Au3Ge (Fm-3m), on the lattice of Au3Cd
functional: TPSS
density of states within about 0.2 eV of the Fermi level: 0.207 states/eV per atom
mean Fermi velocity: 10.99 10⁵ m/s

ordered Si0.5Sn0.5 (R3m), -1.5% biaxial strain in the (0001) plane
functional: GGA-PBEsol
density of states within about 0.2 eV of the Fermi level: 0.153 states/eV per atom
mean in-plane stress, positive in tension: -1.917 GPa

Mg3CdZn4O8 (magnesium cadmium zinc oxide) (Pm), at 6 GPa
functional: GGA-PBE
lattice constant a: 5.225 Å
lattice constant b: 6.608 Å
lattice constant c: 5.670 Å
density: 4.876 g/cm³
mean distance to the nearest neighbour: 1.970 Å
shortest distance from O to its first shell of neighbours: 1.925 Å

cubic PbTiO3 (Pm-3m)
functional: CHGNet 0.3.0 (machine-learned potential)
remark: without LO-TO splitting
highest zone-center phonon: 392 cm-1
expt.: PbTiO3 (tetragonal, P4mm): highest zone-centre phonon = 794 cm⁻¹ (single crystal, A1(LO3) mode, Raman)

YScAl2N4 (yttrium scandium aluminum nitride) (P2/m), -1.5% biaxial strain in the (001) plane
functional: SevenNet-0 (machine-learned potential)
volume: 10.7 Å³/atom

gamma-trisilicon tetranitride
functional: PW91
remark: doubtful: it includes the strain energy of another functional's geometry
formation energy: -0.90 eV/atom
expt.: formation enthalpy = -776 kJ/mol, or -1.149 eV/atom (powder, oxide melt drop solution calorimetry)

indium(II) sulfide (InS), two-dimensional (2D) nanosheet, +1.5% uniaxial strain along a shortest lattice vector
functional: PET-OMAD-S (machine-learned potential)
energy relative to the unstrained cell: 0.975 meV/atom
uniaxial stress, positive in tension: 0.689 N/m

HfWN2 (hafnium tungsten nitride) (P-3m1), -0.5% biaxial strain in the (10-10) plane
functional: GGA-PBE
density of states within about 0.2 eV of the Fermi level: 0.210 states/eV per atom
mean Fermi velocity: 4.257 10⁵ m/s

Ge2SSe (Pmn21)
functional: DFT-LDA
electron effective mass: 0.28 m_e

ordered Sn0.125Ge0.875 (Cm), +6.75% shear strain between [010] and [100]
functional: TPSS
density of states within about 0.2 eV of the Fermi level: 0.050 states/eV per atom
energy relative to the unstrained cell: 11.67 meV/atom
shear stress: 2.172 GPa

SiGe (P3m1), at 4 GPa
functional: DFT-LDA
electron effective mass: 0.33 m_e

SnPtSe4 (tin platinum selenide), two-dimensional (2D) nanosheet
functional: HSE06 hybrid DFT
calculated band gap: 1.59 eV

spinel MnRh2O4, -2.4% biaxial strain in the (001) plane
functional: GGA-PBEsol
volume: 10.9 Å³/atom

ordered Sn0.75Si0.25C (P-43m), +2.4% biaxial strain in the (001) plane
functional: HSE06 hybrid DFT
calculated smallest direct gap: 2.217 eV

intermetallic AuCu3Sn4 (P2/m)
functional: GGA-PBEsol
volume: 19.3 Å³/atom

Mg2ZnO3 (magnesium zinc oxide) (P-3m1), +2% biaxial strain in the (0001) plane
functional: PBE+D3(BJ)
energy relative to the unstrained cell: 8.275 meV/atom
mean in-plane stress, positive in tension: 6.845 GPa

dicesium trisulfide (Cs2S3) (Cmc2_1)
functional: r2SCAN+D3(BJ)
remark: doubtful: it includes the strain energy of another functional's geometry
formation energy: -1.08 eV/atom

Mn6AlSnC2 (manganese aluminum tin carbide) (P4/mmm)
functional: SevenNet-0 (machine-learned potential)
formation energy: -0.16 eV/atom

Y2TaNbO8 (yttrium tantalum niobium oxide) (C2)
functional: r2SCAN meta-GGA
formation energy: -3.56 eV/atom

Cd3B2Sn3C2 (P-6m2)
functional: PET-OMAD-S (machine-learned potential)
bulk modulus: 87 GPa

Lu2ZrN2S2 (P-6m2)
functional: GGA-PBE
remark: doubtful
formation energy: -1.48 eV/atom

Cd6S3SeTe2 (P3m1), +4.5% biaxial strain in the (0001) plane
functional: GGA-PBE
volume: 31.4 Å³/atom

bcc columbium
functional: GGA-PBEsol
density: 8.821 g/cm³
mean distance to the nearest neighbour: 2.832 Å
lattice constant a: 3.270 Å
mean distance from the Nb site to its 8 nearest neighbours: 2.832 Å
expt.: density = 8.6 g/cm³ (wire), a = 3.3 Å (body-centred cubic, 300 K, X-ray diffraction)

ordered Ge0.25Si0.75O2 (C2)
functional: HSE06@PBE
calculated band gap: 6.83 eV

intermetallic FeCoNi2 (Pmmm), -3% biaxial strain in the (001) plane, other dimensions held
functional: GGA-PBEsol
magnetic moment: 1.36 μB/atom

intermetallic YAu (Pm-3m), on the lattice of YCu
functional: PET-OMat-S (machine-learned potential)
remark: without LO-TO splitting
highest zone-center phonon: 134 cm-1

B2 CuZr
functional: GGA-PBEsol
volume: 16.8 Å³/atom

GeS, sheet, on the lattice of GeSe
functional: DFT-LDA
electron effective mass: 0.31 m_e

ordered Al0.25In0.75As (P-43m)
functional: r2SCANh
calculated smallest direct gap: 0.973 eV

ordered AlSe0.5S0.5 (Pmn2_1), +1.6% uniaxial strain along [100], other dimensions held
functional: GGA-PBE
energy relative to the unstrained cell: 1.618 meV/atom
uniaxial stress, positive in tension: 1.312 GPa

Pb2SnTiO6 (lead tin titanium oxide) (P4/mmm)
functional: MS2
calculated smallest direct gap: 2.319 eV

HfSiGe2 (P-4m2)
functional: r2SCAN meta-GGA
remark: doubtful: two programs disagree under PBEsol
volume: 24.7 Å³/atom